La$_{4}$Cu$_{6}$MnS$_{10}$ in P$\bar{1}$, No. 2; revPBE (remark: in its own antiferromagnetic order); magnetic moment: 0.00 μB/atom
CsOs$_{2}$O$_{6}$ in Fd$\bar{3}$m, No. 227; optB86b-vdW; magnetic moment: 0.00 μB/atom
USi2 in I41/amd; rVV10 (remark: in its own antiferromagnetic order); magnetic moment: 0.00 μB/atom
Fe$_{3}$Al$_{2}$Si$_{4}$ in Cmcm, No. 63; revPBE; magnetic moment: 0.00 μB/atom
Yb$_{2}$CdS$_{4}$ thiospinel; AM05; magnetic moment: 0.16 μB/atom
6H-B Ba$_{3}$NiSb$_{2}$O$_{9}$; r2SCAN0 (remark: in its own antiferromagnetic order); magnetic moment: 0.00 μB/atom
ilmenite-type NiTiO$_{3}$; PBE (remark: in its own antiferromagnetic order); magnetic moment: 0.00 μB/atom [lab value: saturation moment per atom = 0.446 μB (in a saturating field, 1.5 K, pulsed-field magnetisation)]
HoIr in Pm$\bar{3}$m, No. 221; revTPSS (remark: 4f moments left out); magnetic moment: 0.00 μB/atom
BiMnO3 in C2/c; HSE06+D3; magnetic moment: 0.80 μB/atom [lab value: saturation moment per atom = 0.72 μB (monoclinic distorted perovskite, ceramic, 5 K, magnetometry)]
chalcopyrite AgFeSe2 in I-42d; r2SCAN+rVV10 (remark: in its own antiferromagnetic order); magnetic moment: 0.00 μB/atom
isoferroplatinum (FePt$_{3}$); r2SCAN-L (remark: in its own antiferromagnetic order); magnetic moment: 0.00 μB/atom [lab value: Fe0.25Pt0.75 (alloy, Fm-3m): saturation moment per atom = 0.94 μB (4.2 K, magnetization)]
Na$_{2}$Ti$_{2}$Sb$_{2}$O in I4/mmm, No. 139; r2SCAN0; magnetic moment: 0.29 μB/atom
layered perovskite Sr$_{2}$RuO$_{4}$ in I4/mmm, No. 139; PBE; magnetic moment: 0.00 μB/atom
Ni$_{3}$Si in Pm$\bar{3}$m, No. 221; AM05; magnetic moment: 0.00 μB/atom
tetragonal Mn$_{2}$Sb in P4/nmm, No. 129; LAK (remark: in its own antiferromagnetic order); magnetic moment: 0.00 μB/atom [lab value: saturation moment per atom = 0.627 μB (0 K, absolute saturation)]
Mn3Ta2O8 in I41/a; r2SCAN0 (remark: in its own antiferromagnetic order); magnetic moment: 0.00 μB/atom